DFT results

Q: What does r2SCAN+rVV10 give for Tl2PdBr2Cl2 [Cmmm]?
A: The volume is 31.1 Å³/atom.

Task: estimate the DFT-r2SCAN result for Hf3NiZn3Ga2 [P-62m].
Answer: volume 16.0 Å³/atom

Q: What does r2SCAN+rVV10 give for orthorhombic Na₂LiSbSe₃ [P2₁2₁2₁]?
A: The volume is 25.5 Å³/atom.

Task: estimate the HSE06+D3 result for rhombohedral La₂GeBr₂ [R3̄m].
Answer: volume 31.9 Å³/atom

Q: What does DFT-r2SCAN give for tetragonal TiSb₂ [I4/mcm]?
A: The volume is 21.7 Å³/atom.
Experimentally, TiSb2 (I4/mcm) has a volume of 21.51 Å³/atom (293 K, diffraction).

Task: estimate the DFT-PBEsol result for trigonal Sc₃Cd₃CN [P3m1].
Answer: volume 16.9 Å³/atom

Q: What does DFT-PBEsol give for cubic CoTi₂S₄ [Fd3̄m]?
A: The volume is 16.6 Å³/atom.

Q: What does DFT-r2SCAN give for rhombohedral AgCrSe₂ [R3m]?
A: The volume is 21.2 Å³/atom.
In the lab, AgCrSe2 (R3m) shows a volume of 20.66 Å³/atom (4 K, diffraction).

Q: What does DFT-r2SCAN give for tetragonal LiHg₂GaS₄ [I4̄2m]?
A: The volume is 22.9 Å³/atom.

Task: estimate the DFT-r2SCAN result for cubic Rb₂TlSbO₃ [P2₁3].
Answer: volume 23.8 Å³/atom

Task: estimate the r2SCAN+rVV10 result for cubic Cs₂MgSiCl₆ [Fm3̄m].
Answer: volume 26.8 Å³/atom

Task: estimate the DFT-r2SCAN result for KLi2P [Pmmn].
Answer: volume 21.7 Å³/atom